Simulation summary

| crystal | space group | system | theory | ΔH_f [eV per atom] | experimental value |
|---|---|---|---|---|---|
| Li2MgS2 | #164 | - | r2SCAN+rVV10 | -1.57 | - |
| BaHInSn | #156 | - | r2SCAN+rVV10 | -0.61 | - |
| rutile GeO2 | - | - | r2SCAN+rVV10 | -1.90 | formation enthalpy = -580.1 kJ/mol (298.15 K) |
| CrO4Sr | #11 | spin-unpolarized | r2SCAN+rVV10 | -2.54 | CrO4Sr (monoclinic, P21/c): formation enthalpy = -1435 kJ/mol, or -2.479 eV/atom |
| Ni2P2Tm | #62 | - | r2SCAN | -1.06 | - |
| Al11LaN2O17Si | #36 | - | r2SCAN | -3.11 | - |
| CdCu2I4 | #121 | - | r2SCAN+rVV10 | -0.39 | - |
| PbPtS2 | #36 | - | r2SCAN | -0.47 | - |
| B4O7Sr | #31 | - | r2SCAN | -2.82 | formation enthalpy = -2.8783 eV/atom (orthorhombic, 298 K) |
| Cu2LiP2Th | #164 | - | r2SCAN | -0.83 | - |
| Mn3Ni4Sb3 | #156 | - | r2SCAN | -0.30 | - |
| C3CaK4N6 | #166 | - | HSE06 | -0.59 | - |